DFT results

(1 1 0) V2Y2O7 surface (space group C2/m, no. 12), 5.3 Å film / r²SCAN+D3(BJ) / largest spin moment on one atom: 0.803 μB
CrCdO6I (space group P312), (11-20) surface, 5.1 Å film / r²SCAN (remark: not the ground state) / largest spin moment on one atom: 0.867 μB
(1 0 0) MoKPO5Cl surface (space group P4/nmm, no. 129), 9.7 Å film / r²SCAN / largest spin moment on one atom: 0.491 μB
Al2Co3Fe (space group P4/mmm, no. 123), copper on the cobalt site (Cu_Co) (8-fold site), 1 in 12 / r²SCAN / largest spin moment on one atom: 2.976 μB
(1 0 1) Fe2Sr2BaO6 surface (space group I4/mmm, no. 139), 3.8 Å film / GGA-PBEsol (remark: not the ground state) / largest spin moment on one atom: 3.553 μB
CrLiGe2O6 (space group C2/c, no. 15) / HSE12 / largest spin moment on one atom: 2.564 μB; vs experiment: CrLiGe2O6 (P21/c): ordered moment = 2.33 μB (for Cr)
In3Np (space group Pm-3m, no. 221) / HSE06+SOC / largest spin moment on one atom: 3.465 μB / largest orbital moment on one atom, in size: 5.448 μB; vs experiment: ordered moment = 1.5 μB (for Np, 4 K, Mössbauer spectroscopy)
VMn2Se3 (space group Pm), neutral Mn interstitial, 24-atom cell / r²SCAN+rVV10 / largest spin moment on one atom: 4.174 μB
RbFeS2O8 (space group P-3) / r²SCAN (remark: not the ground state) / largest spin moment on one atom: 4.121 μB
Ra2AsI (space group R-3m, no. 166), neutral interstitial iodine (I_i), 28-atom cell / rev-vdW-DF2 (remark: doubtful: differences from other cells or methods may come from unequal k-meshes, smearings or other settings) / largest spin moment on one atom: 0.270 μB
tetragonal WBaO4, titanium on the barium site (Ti_Ba), 1 in 4 / GGA-PBEsol (remark: doubtful: differences from other cells or methods may come from unequal k-meshes, smearings or other settings) / largest spin moment on one atom: 0.783 μB
In3SbS6 (space group P21/m), Si substituting for Sb, 1 in 4 / GGA-PBEsol (remark: doubtful: this method may have relaxed the cell to another structure than the given one) / largest spin moment on one atom: 0.209 μB
Ag2MnCr2S6 (space group C2/m), (010) surface, 5.1 Å film / HISS / largest spin moment on one atom: 3.753 μB
AlGaAs2 (space group P3m1, no. 156), neutral gallium-site vacancy (V_Ga) (site 1 of 3), 48-atom cell / DFT-LDA / largest spin moment on one atom: 0.444 μB
CrSeI (space group P21/m, no. 11) / SCAN+rVV10 / largest spin moment on one atom: 3.155 μB
MnCa5P4 (space group Cm, no. 8) / r²SCAN (remark: not the ground state) / largest spin moment on one atom: 4.235 μB